DFT results

crystal; space group; theory; volume per atom [Å³ per atom]; measured
BaAgP; P63/mmc; r2SCAN+rVV10; 25.7; volume 25.76 Å³/atom (diffraction)
ThZn4; I4/mmm; r2SCAN+rVV10; 18.2; volume 18.91 Å³/atom (diffraction)
hexagonal PbTaSe2; P-6m2; r2SCAN+rVV10; 24.1; volume 23.96 Å³/atom (diffraction)
Li3BrF2; I4/mmm; r2SCAN; 12.3; -
Be3Pt2Se5; I-4m2; r2SCAN; 19.0; -
rhombohedral BaPbTi2O6; R3m; r2SCAN; 12.8; -
monoclinic ordered GaI0.5Cl3.5; C2; r2SCAN+D4; 31.7; -
rhombohedral CdSbSe2I; R3m; r2SCAN; 30.0; -
tetragonal CuAlBr4 (copper(I) tetrabromoaluminate); P-42c; r2SCAN; 29.4; volume 29.04 Å³/atom (293 K, diffraction)
orthorhombic ordered Sr0.5Ca0.5Pt; Amm2; PBEsol; 24.0; -
Ag2SiP2; I-42d; r2SCAN; 18.4; -
tetragonal LiAlSi; P4/nmm; PBEsol; 17.4; LiAlSi (F-43m): volume 17.38 Å³/atom (diffraction)